Computed values

r2SCAN gives hexagonal nickel scandium nitride NiSc4N3 (No. 194) a formation enthalpy of -1.62 eV/atom.
HSE06+D3 gives tetragonal cadmium gold gallium telluride Cd2AuGaTe4 (No. 121) a formation enthalpy of -0.34 eV/atom.
r2SCAN predicts that tetragonal AlTaO4 (aluminum tantalate) (No. 109) has a formation enthalpy of -3.17 eV/atom.
r2SCAN+U predicts that LiNbO3-type nickel titanate has a formation enthalpy of -2.47 eV/atom. Measurements on NiTiO3 (R-3) find a formation enthalpy of -1202 kJ/mol (298 K, Kubaschewski's thermochemical tables).
r2SCAN+rVV10 predicts that trigonal W2SiSe4S2 (No. 164) has a formation enthalpy of -0.63 eV/atom.
r2SCAN predicts that MgAl2O4 (P4122) has a formation enthalpy of -3.23 eV/atom. In experiments on MgAl2O4 (Fd-3m), the formation enthalpy is -548.76 kcal/mol, or -3.3995 eV/atom (298 K).
r2SCAN+rVV10 predicts that tetragonal magnesium cadmium arsenide MgCd2As2 (No. 142) has a formation enthalpy of -0.35 eV/atom.
PBEsol gives Ba4Al2O7 (P63/mmc) a formation enthalpy of -2.71 eV/atom.
r2SCAN gives tetragonal ordered Sc3Ru4In0.8Ga0.2 (No. 87) a formation enthalpy of -0.48 eV/atom.
r2SCAN+U gives rhombohedral barium bismuth cobalt oxide BaBi2Co2O8 (No. 148) a formation enthalpy of -1.33 eV/atom.
r2SCAN predicts that tetragonal ScHfIr2BiTe (No. 82) has a formation enthalpy of -0.86 eV/atom.
r2SCAN+rVV10 predicts that SnSe2 (R-3m) has a formation enthalpy of -0.44 eV/atom. Experimentally, SnSe2 (P-3m1) has a formation enthalpy of -120 kJ/mol (298 K, thermochemical tables).
r2SCAN+rVV10 predicts that monoclinic LiVO3 (C2/c) has a formation enthalpy of -2.55 eV/atom.
HSEsol gives cubic MgTe (magnesium telluride) (No. 225) a formation enthalpy of -0.99 eV/atom. In experiments on MgTe (phase not stated), the formation enthalpy is -209.3 kJ/mol, or -1.085 eV/atom (298.15 K).
r2SCAN predicts that cubic indium oxide In9O8 (No. 225) has a formation enthalpy of -1.31 eV/atom.
r2SCAN gives CuHf2S4 (Fd-3m) a formation enthalpy of -1.51 eV/atom.